Computed values

Crystal & Symmetry & Case & Theory & Remark & Result & experiment \\
\hline
tetragonal ordered Mg$_{0.2}$Hg$_{0.8}$O & I4/m, no. 87 & - & DFT-r2SCAN & - & softest optical mode frequency at q = 0 (negative if unstable) 52.93 cm-1 & - \\
rhombohedral ordered In$_{0.25}$Ga$_{0.75}$P & R3m, no. 160 & - & HISS & - & calculated E$_{g}$ 2.3 eV & - \\
trigonal ordered W$_{0.5}$Mo$_{0.5}$Se$_{1.25}$Te$_{0.75}$ & P3m1, no. 156 & - & optB88-vdW & - & calculated E$_{g}$ 0.3 eV & - \\
InGeCrF6 & P3 & - & TM & - & effective mass of electrons 1.46 m0 & - \\
orthorhombic Mn$_{2}$RhB$_{2}$ (manganese rhodium boride) & Cmmm, no. 65 & shear strain of +1.5% between the [010] and [001] directions & SevenNet-0 (machine-learned potential) & without LO-TO splitting & maximum zone-center phonon frequency (no LO-TO splitting) 601 cm-1 & - \\
Cs2AcLaS3O & Pm & - & DFT-PBEsol & - & shear modulus (VRH average) 18.54 GPa; Hill Young's modulus E$_{H}$ 47.22 GPa; VRH Poisson's ratio 0.274; longitudinal sound speed in the polycrystalline material 3.438 km/s; v$_{t}$ (polycrystal) 1.919 km/s & - \\
Sn3PbSi2 & Imm2 & +1.2% biaxial strain in the (100) plane & DFT-PBEsol & - & atomic volume 31 A^3/atom & - \\
Sn3Si2 & Imm2 & +1% uniaxial strain along [010] & DFT-PBEsol & - & density of states within about 0.2 eV of the Fermi energy 0.074 states/eV per atom; elastic strain energy 0.693 meV/atom; tension-positive uniaxial stress 0.809 GPa & - \\
rhombohedral Al$_{4}$C$_{3}$ & - & (10$\bar{1}$0) plane strained biaxially by -2% & DD-r2SCANH & - & calculated E$_{g}$ 2.2 eV & unstrained Al4C3 (R-3m): band gap 2.0 eV (approximate value) \\
cubic Mg$_{4}$AgPt$_{3}$Sb$_{4}$ (magnesium silver platinum antimonide) & P$\bar{4}$3m, no. 215 & - & DFT-PBEsol & - & Debye temperature from elastic constants 250.5 K & - \\
Na2PtSe2 & Cmc21 & - & DFT-r2SCAN & - & formation enthalpy -1.0 eV atom⁻¹ & - \\
Au2Al2SSe3 & C2 & - & DFT-r2SCAN & - & unit-cell parameter a 11.94 Å; unit cell dimension b 6.036 Å; lattice constant c 6.054 Å; density 6.293 g cm⁻³; mean nearest-neighbour distance 2.376 Å; ∠(a, c) of the conventional cell 119.9 deg & - \\
orthorhombic ordered Cs$_{0.5}$Rb$_{0.5}$Te & Pmc2$_{1}$, no. 26 & - & DD-RSH-CAM & - & calculated lowest direct bandgap 2.393 eV & - \\
cubic MgRh$_{2}$Ga intermetallic & Fm$\bar{3}$m, no. 225 & - & DFT-r2SCAN & - & density 8.970 g cm⁻³; mean nearest-neighbour distance 2.622 Å; unit-cell parameter a 6.055 Å; mean Ga-site bond distance (CN = 8) 2.622 Å & - \\
tetragonal Ga$_{2}$SbBi & I$\bar{4}$2d, no. 122 & - & PET-OMAD-S (machine-learned potential) & - & formation enthalpy 0.0 eV atom⁻¹ & - \\
Mg3Hg3Se2S4 & Cm & - & DFT (LDA) & - & hole conductivity effective mass (directional harmonic mean) 0.286 m0 & - \\
trigonal GaAl$_{2}$N$_{3}$ (gallium aluminum nitride) & P$\bar{3}$m1, no. 164 & 8 GPa & DFT-HSE06 & - & calculated lowest direct bandgap 5.851 eV & GaAl2N3 (alloy, P63mc): band gap 4.87 eV (film, optical transmittance and reflectance) \\
ZrRuGa & P-62m & - & MS0 & - & density of states within about 0.2 eV of the Fermi energy 0.273 states/eV per atom & - \\
LiIrIn2 & Fm-3m & - & DFT (LDA) & - & atomic volume 16 A^3/atom & volume 16.88 Å³/atom (diffraction) \\
rhombohedral InS (indium sulfide) & R$\bar{3}$m, no. 166 & -3% (0001) biaxial strain, out-of-plane dimension fixed & DFT (LDA) & - & elastic strain energy 16.25 meV/atom; average in-plane stress (tensile positive) -3.680 GPa & - \\
tetragonal Zr$_{2}$Co intermetallic & I4/mmm, no. 139 & fixed Ti$_{2}$Co cell & N12 & - & softest optical mode frequency at q = 0 (negative if unstable) 190.1 cm-1 & - \\
anatase TiO2 & I41/amd & -0.8% uniaxial strain along [001] & Buckingham (force field) & - & atomic volume 11 A^3/atom & unstrained TiO2 (I41/amd): volume 11.17 Å³/atom (diffraction) \\
orthorhombic Au$_{2}$Zn intermetallic & Cmc2$_{1}$, no. 36 & - & PET-OMat-S (machine-learned potential) & - & shear modulus (VRH average) 19.34 GPa; Hill Young's modulus E$_{H}$ 54.71 GPa; VRH Poisson's ratio 0.414; longitudinal sound speed in the polycrystalline material 3.005 km/s; v$_{t}$ (polycrystal) 1.148 km/s; Debye temperature from elastic constants 149.8 K & - \\
rhombohedral RbLuTe$_{2}$ (rubidium lutetium telluride) & R$\bar{3}$m, no. 166 & fixed CsLuTe$_{2}$ cell & DFT-r2SCAN & - & total (electronic + ionic) dielectric constant 13 & - \\
InN & F-43m & at 2.5 GPa & AM05 & - & atomic volume 15 A^3/atom & InN (P63mc) at ambient pressure: volume 15.39 Å³/atom (diffraction) \\
CrB-type VB & Cmcm & -2.4% uniaxial strain along [010] & DFT-HSE06 & without LO-TO splitting & maximum zone-center phonon frequency (no LO-TO splitting) 794 cm-1 & - \\
tetragonal BaIrRhB$_{2}$ (barium iridium rhodium boride) & I$\bar{4}$m2, no. 119 & - & LDA (VWN) & - & density of states within about 0.2 eV of the Fermi energy 0.243 states/eV per atom & - \\
Ca3N2 & P-3m1 & +2.4% biaxial strain in the (10-10) plane & DFT-HSE06 & - & calculated lowest direct bandgap 2.715 eV; elastic strain energy 3.130 meV/atom; average in-plane stress (tensile positive) 1.270 GPa & unstrained Ca3N2 (α, anti-bixbyite, Ia-3): band gap 1.55 eV \\
rock-salt ScP & Fm$\bar{3}$m, no. 225 & - & DFT-PBEsol & - & VRH Poisson's ratio 0.238; longitudinal sound speed in the polycrystalline material 7.437 km/s; v$_{t}$ (polycrystal) 4.362 km/s; Debye temperature from elastic constants 548.7 K & - \\
orthorhombic Mg$_{3}$MnFe$_{2}$Pt$_{6}$ intermetallic & Cmmm, no. 65 & - & DFT-r2SCAN & not the ground state & density of states within about 0.4 eV of the Fermi energy 0.391 states/eV per atom; DOS spin polarization near E$_{F}$ -45.28 %; highest phonon frequency at q = 0 for the cell used in the calculation 317.3 cm-1; maximum atom-resolved spin moment 4.098 μ_B; formation energy referenced to the P4/mmm phases of MgFePt$_{2}$ and MgMnPt$_{2}$ 1.156 meV/atom & - \\
orthorhombic Al$_{2}$B$_{4}$N$_{3}$P$_{3}$ & C222, no. 21 & - & mBJ & - & hole conductivity effective mass (directional harmonic mean) 0.622 m0 & - \\
Ti2Pt2Ni2InAl & P-4m2 & +1% uniaxial strain along [001] & r2SCAN+rVV10 & - & atomic volume 15 A^3/atom & - \\